* tetragonal MgHgPbSiP4 in I-4: PBEsol (remark: doubtful) CBM effective mass 0.09 m_e
* rhombohedral Tl2MnSnCl6(10-10) surface in R-3, thickness t = 8.6 Å: PBEsol (remark: not the ground state) surface energy σ 0.12 J/m²
* ScZr4 in C2/m, neutral H interstitial, 30-atom cell, Sc-rich: PBEsol E_f -0.82 eV
* GaAlBN3 in Cmc21, neutral B interstitial, 24-atom cell, from the pure elements: r²SCAN+D3(BJ)-ATM E_f 4.76 eV
* K4CdBr6 in R-3c, neutral Br vacancy, 44-atom cell: r²SCAN greatest distance moved by any host atom 0.318 Å
* rhombohedral La4AsTe3(10-10) surface in R-3m, thickness t = 5.1 Å: HSE06 (remark: doubtful: it includes the strain energy of another functional's geometry) surface energy σ 0.71 J/m²
* triclinic Zr2Cu2P3 in P-1, neutral Cu monovacancy (6-fold site), 28-atom supercell: HSE06 density of states N(E) averaged over approximately EF ± 0.4 eV 0.278 states/eV per atom
* tetragonal La2CoZnBi in P4/mmm: optB88-vdW density of states N(E) averaged over approximately EF ± 0.4 eV 0.439 states/eV per atom
* monoclinic ZrMoO5 in C2/c, O-site N (site 2 of 3), 5% N-doped: r²SCAN total spin moment per cell 1 μ_B, max. atomic spin moment ms 0.738 μ_B
* cubic PtZn3 in Pm-3m, neutral Zn-on-Pt antisite defect, 32-atom supercell: r²SCAN density of states N(E) averaged over approximately EF ± 0.4 eV 0.278 states/eV per atom
* cubic Cr23C6 in Fm-3m, Cr-site Mn (3-fold site), site fraction 1/23: optB88-vdW density of states N(E) averaged over approximately EF ± 0.4 eV 0.869 states/eV per atom
* CdI2-type CoBr2, 2D sheet, 2 layers thick: HSE06 magnetic moment per atom 1.00 μB per atom
* Cu3Au-type CrPt3, Cr-site Sb, site fraction 1/8: HSEsol (remark: doubtful) total spin moment per cell 23.68 μ_B
* rhombohedral NbS2 in R-3m, 2D sheet, 1 monolayer: r²SCAN+rVV10 (remark: doubtful: it includes the strain energy of another functional's geometry) formation energy -1.13 eV per atom
* orthorhombic WRuCu2Al6 in Amm2, neutral Ru-on-Al antisite defect (site 3 of 6), vs. pure elements, 30 atoms/cell: PBEsol E_f -0.55 eV
* cubic WO2 in Fm-3m, W-site Sc, site fraction 1/8: LDA (remark: doubtful: it includes the strain energy of another functional's geometry) ΔE_sub -6.57 eV
* tetragonal AgCl(100) surface in P4_2/mnm, thickness t = 3.5 Å: PBEsol electron affinity (EA) 3.76 eV [experimental value: AgCl (Fm-3m): electron affinity = 3 eV]
* CrB-type ZrSi(100) surface, thickness t = 11.2 Å: AM05 density of states N(E) averaged over approximately EF ± 0.2 eV 0.645 states/eV per atom
* monoclinic ordered Ga2Se1.5Te1.5(010) surface in Cm, thickness t = 6.1 Å: r²SCAN electron affinity (EA) 3.98 eV
* hexagonal Al2O3 in P6_3/mmc: PBEsol average volume per atom 9.1 Å3/atom [experimental value: Al2O3 (R-3c): volume = 8.50 Å³/atom (diffraction)]
* tetragonal Nb2Co(101) surface in I4/mcm, thickness t = 5.7 Å: PBEsol density of states N(E) averaged over approximately EF ± 0.2 eV 1.240 states/eV per atom
* monoclinic YS2(010) surface in C2/m, thickness t = 8.5 Å: MS0 (remark: doubtful: it includes the strain energy of another functional's geometry) surface energy σ 0.71 J/m²
* monoclinic Hg3SSe2 in Cc: B3PW91 (remark: doubtful: the run may have ended in a false, metastable or unconverged electronic or spin state) calculated energy band gap 0.51 eV
* Pb2TaRuO6 in R-3, (11-20) surface, 8.5 Å film: PBEsol magnetic moment per atom 0.10 μB per atom